Computed values

We ran HSE03 on NiN6H12O4 in C2/m ([010] axis strained uniaxially by +3.6%) and found that its theoretical band gap is 3.1 eV.

We ran rigid-ion Morse (force field) on cubic SnBaO3 in Pm-3m ([001] axis strained uniaxially by -0.5%) and found that its strain energy is 0.240 meV/atom and its applied uniaxial stress (σ > 0 for tension) is -1.101 GPa.

When ordered InAs0.5Sb0.5 in C222 is calculated with PBEsol, the DOS within ~0.2 eV of E_F is 0.397 states/eV per atom and the mean Fermi speed is 10.05 10⁵ m/s.

When ordered MgSn0.5Ge0.5N2 in Pc ([001] axis strained uniaxially by -2%) is calculated with HSE06@PBE, the theoretical band gap is 3.0 eV.

When BiI in Fm-3m is calculated with r²SCAN+D3(BJ), the density ρ is 7.544 g/cc, the average distance from each atom to its closest neighbor is 3.331 Å, the unit-cell parameter a is 6.662 Å and the min. NN distance for Bi is 3.331 Å.

We ran PET-OMat-S (machine-learned potential) on VN in F-43m and found that its cell volume per atom is 11 Å³ per atom. Measurements on VN (Fm-3m) find a volume of 8.77 Å³/atom (diffraction).

We ran r²SCAN+D3(BJ) on a nanosheet of Sb2SSeTe (+3% equibiaxial in-plane strain) and found that its strain energy is 13.68 meV/atom and its mean in-plane 2D stress (positive = tensile) is 2.630 N/m.

When Ge2SiC in P3m1 ((0001) plane strained biaxially by +3%, remaining dimensions unchanged) is calculated with GFN1-xTB (tight binding), the DOS within ~0.2 eV of E_F is 0.132 states/eV per atom, the strain energy is 19.10 meV/atom and the mean in-plane stress (negative in compression) is 5.108 GPa.

When chalcopyrite MgSiN2 (+1.6% [001] uniaxial strain, lateral dimensions fixed) is calculated with r2SCAN, the strain energy is 1.791 meV/atom and the applied uniaxial stress (σ > 0 for tension) is 3.395 GPa.

We ran PBE on TiMoC in I-4m2 (-1% biaxial strain in the (001) plane) and found that its (001) out-of-plane strain is 0.887 %.

We ran PBEsol on Cd6S5Se in P3m1 and found that its hole effective mass m_h* harmonically averaged over directions is 0.324 m₀, its Voigt–Reuss–Hill shear modulus is 17.23 GPa, its modulus of elasticity (Hill average) is 47.16 GPa, its C11 is 84.91 GPa and its C12 is 51.12 GPa.

We ran PBEsol on InSc5N6 in C2/m (+1% (100) biaxial strain) and found that its cell volume per atom is 12 Å³ per atom.

When rutile MgF2 in P42/mnm (-1.6% biaxial strain in the (001) plane) is calculated with PBE, the strain energy is 3.864 meV/atom and the mean in-plane stress (negative in compression) is -2.980 GPa.

When PtHfS4 in P-4m2 is calculated with PBE (remark: doubtful: it includes the strain energy of another functional's geometry), the formation energy per atom is -0.5 eV per atom.

When Lu2O3 in P-3m1 is calculated with PBE, the cell volume per atom is 12 Å³ per atom. In experiments on Lu2O3 (I213), the volume is 13.94 Å³/atom (diffraction).

When tetragonal InLiO2 (under 20 GPa) is calculated with rSCAN (remark: doubtful), the hole effective mass m_h* harmonically averaged over directions is 0.728 m₀.

When InFe2GaO6 in P-3m1 is calculated with MACE-MPA-0 (machine-learned potential), the cell volume per atom is 12 Å³ per atom.

We ran vdW-DF-cx on CuFeRe2 in Pmm2 (-3.6% [001] uniaxial strain, lateral dimensions fixed) and found that its net spin moment is 0.3 μ_B/atom.

We ran GFN1-xTB (tight binding) on TaW2MoS8 in P3m1 (remark: doubtful: it relaxed to a cell whose proportions differ from the given one's by over 8%; without LO-TO splitting) and found that its highest phonon wavenumber at q = 0 (without LO–TO splitting) is 445 cm-1.

We ran PBE on berlinite AlPO4 in P3221 (at 5 GPa) and found that its electron effective mass m* is 0.49 m₀.

When SnSSe in P63mc ((0001) plane strained biaxially by +1.5%, remaining dimensions unchanged) is calculated with PBE+D3(BJ), the lowest zone-centre optic mode frequency (negative when imaginary) is 22.91 cm-1.

When α-Zr is calculated with RPBE (remark: without LO-TO splitting), the highest phonon wavenumber at q = 0 (without LO–TO splitting) is 151 cm-1.

We ran r²SCAN+rVV10 on a nanosheet of MoSe2 (-1% equibiaxial in-plane strain) and found that its E_vac − E_CBM is 3.8 eV.

When ZnCd2 in I4/mmm is calculated with PBE, the K_0 is 61 GPa.

When D022 TiAl3 in I4/mmm (-1.6% uniaxial strain along [110]) is calculated with PBE, the average transverse strain is 0.177 %.

When a nanosheet of ordered In0.5Ga0.5S (+2% equibiaxial in-plane strain) is calculated with PBE (remark: doubtful), the E_vac − E_CBM is 4.7 eV.

When Pt2AgTi in P4/mmm is calculated with PBE, the net spin moment is 0.2 μ_B/atom.

We ran PBEsol on HfCdAs2O8 in I-4m2 (-1.6% (001) biaxial strain) and found that its cell volume per atom is 12 Å³ per atom.

We ran PBE on ordered W0.6Mo0.4Si2 in C2/m (+3% [010] uniaxial strain, lateral dimensions fixed) and found that its DOS within ~0.4 eV of E_F is 0.134 states/eV per atom.

When In2AlAsSb2 in Pm (+0.5% biaxial strain in the (010) plane) is calculated with PBE, the longest Al–neighbour distance in the first coordination sphere is 2.736 Å and the (010) out-of-plane strain is -0.307 %.

When AlTaO4 in Cm (Cm order with 50% unlike pairs) is calculated with SevenNet-l3i5 (machine-learned potential), the cell volume per atom is 13 Å³ per atom. In the lab, AlTaO4 (C2/m) shows a volume of 11.73 Å³/atom (diffraction).

We ran AM05 on YAlN2 in R-3m and found that its K_0 is 195 GPa.